Task: estimate the r²SCAN result for CoNi₃Si₄ (cobalt nickel silicide) (Pm, #6) (under +2% of biaxial strain in the (100) plane (on the ordered crystal's own axes)).
Answer: DOS within ~0.4 eV of E_F 0.277 states/eV per atom

Q: What does r2SCAN+rVV10 give for a neutral Mg-on-Y antisite (next to 6 Mg and 6 Y) in MgY2 (R32) (24-atom cell)?
A: The DOS within ~0.4 eV of E_F is 1.234 states/eV per atom.

Q: What does WC give for a neutral Nb vacancy (site 2 of 2) in HfNb3O8 (R-3m) (36-atom cell) (remark: doubtful: the average over energy may be far from the value at the Fermi level itself, and can even change the other way)?
A: The DOS within ~0.4 eV of E_F is 0.416 states/eV per atom.

Q: What does MS2 give for a Hf_{Y} center in C15 YIr₂ (Fd3̄m, #227) (1 in 8)?
A: The DOS within ~0.4 eV of E_F is 0.762 states/eV per atom.

Q: What does LAK give for intermetallic TaCd₃ (P4/mmm, #123) (under +0.5% of biaxial strain in the (001) plane)?
A: The DOS within ~0.4 eV of E_F is 0.401 states/eV per atom.

Q: What does r²SCAN give for a W_{Cr} center in intermetallic CrFeAl₂ (P4/mmm, #123) (1 in 8) (remark: doubtful)?
A: The DOS within ~0.4 eV of E_F is 0.473 states/eV per atom, the degree of spin polarisation around E_F is 7.38 %, the total magnetic moment per cell is 1.227 Bohr magnetons and the largest atomic spin magnetic moment is 3.325 Bohr magnetons.

Q: What does r2SCAN+SOC give for Ta₃V₃B₄ (tantalum vanadium boride) (P2/m, #10)?
A: The DOS within ~0.4 eV of E_F is 0.339 states/eV per atom.

Q: What does GFN1-xTB (tight binding) give for an In_{Ge} center (site 1 of 12) in Ge₃C (Cm, #8) (1 in 36)?
A: The DOS within ~0.4 eV of E_F is 0.083 states/eV per atom.

Task: estimate the GGA-PBEsol result for F substituting for O in NiO (Fm-3m) (1 in 16) (remark: doubtful: the cells may be in different spin or electronic states, so their differences needn't come from the stated change).
Answer: DOS within ~0.4 eV of E_F 0.877 states/eV per atom, degree of spin polarisation around E_F -21.76 %, total magnetic moment per cell 21.17 Bohr magnetons and largest atomic spin magnetic moment 1.154 Bohr magnetons

Task: estimate the r2SCAN+rVV10 result for a neutral Hᵢ center in TaMoSe₄ (tantalum molybdenum selenide) (P6̄m2, #187) (24-atom cell).
Answer: DOS within ~0.4 eV of E_F 0.247 states/eV per atom

Task: estimate the LDA result for a P_{S} center in Al₂CS (R3m, #160) (25% P).
Answer: DOS within ~0.4 eV of E_F 0.192 states/eV per atom

Task: estimate the GGA-PBEsol result for cubic perovskite BaNbO₃ (remark: doubtful).
Answer: DOS within ~0.4 eV of E_F 0.266 states/eV per atom

Task: estimate the WC result for Ni4GeSi3 (Pm).
Answer: DOS within ~0.4 eV of E_F 0.305 states/eV per atom

Q: What does GGA-PBE give for S substituting for N in rock-salt TiN (Fm-3m) (12.5% S)?
A: The DOS within ~0.4 eV of E_F is 0.343 states/eV per atom.

Task: estimate the GGA-PBEsol result for Mg2CoRhNi4C2 (I4/mmm).
Answer: DOS within ~0.4 eV of E_F 0.608 states/eV per atom, Voigt–Reuss–Hill shear modulus 87.33 GPa, VRH Young's modulus 229.1 GPa, frequency of the highest optical mode at Γ in the computed cell 797.0 1/cm and energy of mixing ΔE_mix (reference states: MgCoNi₂C and MgRhNi₂C, both in space group P4/mmm) 3.257 meV per atom

Task: estimate the WC result for B1 hafnium nitride.
Answer: DOS within ~0.4 eV of E_F 0.299 states/eV per atom, Voigt–Reuss–Hill shear modulus 167.2 GPa, VRH Young's modulus 419.7 GPa, C11 619.2 GPa, C12 119.4 GPa and C44 127.0 GPa
Measurements on HfN (Fm-3m) find a shear modulus of 174 GPa (rock salt), a Young's modulus of 498 GPa (rock salt, orientation average from single-crystal elastic constants), a C11 of 679 GPa (rock salt), a C12 of 119 GPa (295 K, neutron scattering) and a C44 of 150 GPa (295 K, neutron scattering).

Task: estimate the r²SCAN result for Ti substituting for Zr in HfZrVN3 (P-3m1) (16.7% Ti) (remark: doubtful: the cells may differ in a second way, such as a distortion that only some of them made, so their differences needn't come from the stated change).
Answer: DOS within ~0.4 eV of E_F 0.449 states/eV per atom

Task: estimate the r2SCAN+SOC result for a Cd_{In} center in Ti₂InC MAX phase (1 in 8).
Answer: DOS within ~0.4 eV of E_F 0.371 states/eV per atom

Q: What does GGA-PBEsol give for a Zn_{Pt} center in CuAu-I-type PtMn (1 in 16) (remark: not the ground state)?
A: The DOS within ~0.4 eV of E_F is 0.686 states/eV per atom, the degree of spin polarisation around E_F is -5.40 %, the total magnetic moment per cell is 66.81 Bohr magnetons and the largest atomic spin magnetic moment is 3.712 Bohr magnetons.

Task: estimate the GGA-PBEsol result for a neutral Sn_{Si} center (next to 3 C) in Sn₂Si₃C₄Ge (Cm, #8) (30-atom cell).
Answer: DOS within ~0.4 eV of E_F 0.117 states/eV per atom

Q: What does LDA give for palladium(II) selenide (PdSe) (P6₃/mmc, #194)?
A: The DOS within ~0.4 eV of E_F is 0.542 states/eV per atom.

Task: estimate the GGA-PBEsol result for Hf2Zr3Si2N3 (Immm).
Answer: DOS within ~0.4 eV of E_F 0.360 states/eV per atom

Q: What does WC give for a neutral Mo vacancy in TaWMoN3 (Pmn21) (24-atom cell)?
A: The DOS within ~0.4 eV of E_F is 0.265 states/eV per atom.

Task: estimate the GGA-PBE result for a neutral N vacancy in MoN (P63/mmc) (32-atom cell).
Answer: DOS within ~0.4 eV of E_F 0.448 states/eV per atom

Task: estimate the SCAN result for a Sc_{Ca} center in 6R-calcium disilicide (R3̄m, #166) (25% Sc).
Answer: DOS within ~0.4 eV of E_F 0.238 states/eV per atom

Task: estimate the GGA-PBEsol result for an Ag_{Pd} center in kotulskite (palladium monotelluride) (P6₃/mmc, #194) (1 in 16).
Answer: DOS within ~0.4 eV of E_F 0.495 states/eV per atom

Q: What does rev-vdW-DF2 give for a Sb_{Te} center (site 4 of 5) in ordered WSe₀.₇₅Te₁.₂₅ (Pm, #6) (20% Sb)?
A: The DOS within ~0.4 eV of E_F is 0.379 states/eV per atom.

Task: estimate the r²SCAN result for a neutral Vac_{Cu} center in intermetallic AgCuIn₄ (I422, #97) (24-atom cell).
Answer: DOS within ~0.4 eV of E_F 0.397 states/eV per atom

Q: What does GGA-PBE give for Co4SiGe (Pmc21)?
A: The DOS within ~0.4 eV of E_F is 0.985 states/eV per atom, the degree of spin polarisation around E_F is -9.70 % and the largest atomic spin magnetic moment is 0.471 Bohr magnetons.

Task: estimate the GGA-PBE result for intermetallic Ni₆Al₇In₂ (R3, #146).
Answer: DOS within ~0.4 eV of E_F 0.299 states/eV per atom and energy of mixing ΔE_mix (reference states: Ni₂In₃ and Ni₂Al₃, both in space group P3̄m1) 26.18 meV per atom

Task: estimate the GGA-PBEsol result for a neutral Liᵢ center in Sn₄Ge₅Si₅ (P1, #1) (28-atom cell) (remark: doubtful).
Answer: DOS within ~0.4 eV of E_F 0.162 states/eV per atom

Q: What does r2SCAN+rVV10 give for TaZrTe₃S (Pm, #6)?
A: The DOS within ~0.4 eV of E_F is 0.469 states/eV per atom.